Simulation summary

Q: What does PBEsol give for rhombohedral PbMg₄SeTe₄ (space group R3m, no. 160)?
A: The calculated band gap Eg is 1.35 eV.

Q: What does PBE0@PBE give for orthorhombic Cs₅Cl₃Br₂ (space group Cmmm, no. 65)?
A: The calculated band gap Eg is 6.84 eV.

Task: estimate the HSEsol result for rhombohedral K₂Li₂AsBr (space group R3m, no. 160) (at 1 GPa).
Answer: calculated band gap Eg 0.87 eV

Q: What does HSE06@PBE give for spinel Ge₃N₄?
A: The calculated band gap Eg is 3.08 eV.

Task: estimate the GLLB-SC result for a sheet of In8Te4Se3S (+3% biaxial strain in its plane).
Answer: calculated band gap Eg 1.98 eV

Q: What does PBE give for zinc-blende ZnSe (space group F-43m)?
A: The calculated band gap Eg is 1.35 eV.
In the lab, it shows a band gap of 2.58 eV (298 K, direct).

Task: estimate the HSE06 result for tetragonal KLiSe (space group P4/nmm, no. 129) (+0.8% uniaxial strain along [100]).
Answer: calculated band gap Eg 3.62 eV

Task: estimate the PBEsol result for rhombohedral BiFeO3 (space group R3c) (+1.5% biaxial strain in the (0001) plane, other dimensions held).
Answer: calculated band gap Eg 0.89 eV

Task: estimate the r2SCAN0 result for monoclinic GeSc₂Se₂Te₂ (space group C2, no. 5) (Imm2 order).
Answer: calculated band gap Eg 1.79 eV

Q: What does HSE06 give for trigonal ScGaAlN₃ (space group P3m1, no. 156) (+3.6% shear strain between [1-100] and [11-20])?
A: The calculated band gap Eg is 2.41 eV.

Q: What does HSE06@PBE give for β-LiGaO₂ (+1% biaxial strain in the (010) plane)?
A: The calculated band gap Eg is 4.79 eV.
Experiment gives unstrained LiGaO2 (Pna21) a band gap of 5.2 eV.

Task: estimate the r2SCAN result for orthorhombic VIr₂TaO₈ (space group Cmm2, no. 35).
Answer: calculated band gap Eg 0.40 eV

Q: What does PBE0@PBE give for Mg3PSb (space group P3m1) (at 4 GPa)?
A: The calculated band gap Eg is 1.81 eV.

Task: estimate the LAK result for trigonal GaAlN₂ (space group P3m1, no. 156) (at 0.5 GPa).
Answer: calculated band gap Eg 3.61 eV

Task: estimate the HSE06@PBE result for orthorhombic MgCdF₄ (space group Cmmm, no. 65) (-0.5% biaxial strain in the (001) plane).
Answer: calculated band gap Eg 6.25 eV

Q: What does vdW-DF-cx give for orthorhombic TiVCo₂Si₂ (space group Pmc2₁, no. 26)?
A: The calculated band gap Eg is 0.00 eV.

Task: estimate the GW (G₀W₀@PBE) result for trigonal KNaCl₂ (space group P3̄m1, no. 164) (+0.75% biaxial strain in the (0001) plane).
Answer: calculated band gap Eg 7.80 eV

Q: What does HSE06@PBE give for Ga3Se2S (space group Cm)?
A: The calculated band gap Eg is 1.81 eV.

Task: estimate the PW91 result for rhombohedral AlBAsSb (space group R3m, no. 160) (+0.75% biaxial strain in the (0001) plane).
Answer: calculated band gap Eg 0.00 eV

Q: What does PBEsol give for rhombohedral CoRuCu₄ (space group R3̄m, no. 166)?
A: The calculated band gap Eg is 0.00 eV.

Task: estimate the HSE06+D4 result for monoclinic In₂GaPAs₂ (space group Cm, no. 8) (+1% biaxial strain in the (001) plane) (remark: doubtful: the step to a band edge, which was taken from another method's bands, may not hold here).
Answer: calculated band gap Eg 0.87 eV

Q: What does LDA (VWN) give for hexagonal InScO₃ (space group P6₃/mmc, no. 194) (+1.5% biaxial strain in the (0001) plane)?
A: The calculated band gap Eg is 2.14 eV.

Task: estimate the r2SCAN+D3(BJ) result for hexagonal InGaBiI (space group P6₃mc, no. 186).
Answer: calculated band gap Eg 0.00 eV

Q: What does PBEsol give for orthorhombic Sc₃InN₄ (space group Cmmm, no. 65) (+1.2% biaxial strain in the (001) plane)?
A: The calculated band gap Eg is 0.67 eV.

Q: What does RPBE give for monoclinic VP₂O₇ (space group P2₁/c, no. 14)?
A: The calculated band gap Eg is 0.00 eV.

Task: estimate the PBE result for orthorhombic RuCu₂Al₆ (space group Cmcm, no. 63).
Answer: calculated band gap Eg 0.00 eV

Q: What does GW (G₀W₀@PBEsol) give for orthorhombic SrTiO₃ (space group Amm2, no. 38) (+1% biaxial strain in the (010) plane)?
A: The calculated band gap Eg is 3.68 eV.
In the lab, unstrained SrTiO3 (perovskite) shows a band gap of 3.2 eV (approximate value).

Task: estimate the GW (G₀W₀@PBE) result for tetragonal GaAl₃N₄ (space group P4̄m2, no. 115).
Answer: calculated band gap Eg 4.54 eV
Experiment gives Al0.75Ga0.25N (alloy, wurtzite, P63mc) a band gap of 5.25 eV (film, 300 K, deep-UV photoluminescence).

Task: estimate the HSE06@PBE result for rhombohedral RbBe₂BO₃F₂ (space group R32, no. 155) (-2% uniaxial strain along [0001]).
Answer: calculated band gap Eg 8.03 eV
In experiments on unstrained RbBe2BO3F2 (R32), the optical gap is 8.18 eV (UV absorption edge).

Task: estimate the PBEsol result for triclinic LiBiV₄O₁₂ (space group P1̄, no. 2) (at 5 GPa).
Answer: calculated band gap Eg 1.31 eV

Q: What does PBEsol give for rhombohedral ZnSnN₂ (space group R3m, no. 160) (at 9 GPa)?
A: The calculated band gap Eg is 0.00 eV.

Q: What does HSE06@PBE give for CaBe3O8 (space group R-3)?
A: The calculated band gap Eg is 4.46 eV.